Simulation summary

La4SOSe4 (Amm2) was studied in LDA, where its average volume per atom equals 25 A^3/atom.
Within r²SCAN, La2AsSb (P6_3/mmc) is found to have an average volume per atom of 33 A^3/atom.
V4ZnC2S (P-6m2) was studied in PET-MAD-S 1.6 (machine-learned potential), where its average volume per atom equals 12 A^3/atom.
Within PET-OMat-S (machine-learned potential), AuAgSn2 (P2_1/m) is found to have an average volume per atom of 23 A^3/atom.
Within GGA-PBEsol, VAlO3 (P2_1/m) (remark: not the ground state) is found to have an average volume per atom of 11 A^3/atom.
Fe5Al2 (R-3m) was studied in MEAM (force field), where its average volume per atom equals 12 A^3/atom.
Within PET-OMat-S (machine-learned potential), alpha-MnS (Fm-3m) is found to have an average volume per atom of 15 A^3/atom. In the lab, it shows a volume of 17.82 Å³/atom (diffraction).
Within PET-MAD-S 1.6 (machine-learned potential), PtAu4 (I4/m) is found to have an average volume per atom of 17 A^3/atom.
YPd2Au8 (C2/m) was studied in r²SCAN, where its average volume per atom equals 18 A^3/atom.
Ag2Se2S (C2/m) was studied in r²SCAN, where its average volume per atom equals 24 A^3/atom.
Within GGA-PBEsol, BaIrP (Cmce) is found to have an average volume per atom of 24 A^3/atom.
CdSn5Se6 (C2/m) was studied in r²SCAN, where its average volume per atom equals 27 A^3/atom.
Zr2WSi2 (P4/mbm) was studied in r²SCAN, where its average volume per atom equals 17 A^3/atom.
Within GGA-PBEsol, TiFeCoGa (F-43m) is found to have an average volume per atom of 12 A^3/atom.
RhPdZnAl (P4mm) was studied in PET-MAD-S 1.6 (machine-learned potential), where its average volume per atom equals 14 A^3/atom.
V2TaMoS8 (Imm2) was studied in rev-vdW-DF2, where its average volume per atom equals 18 A^3/atom.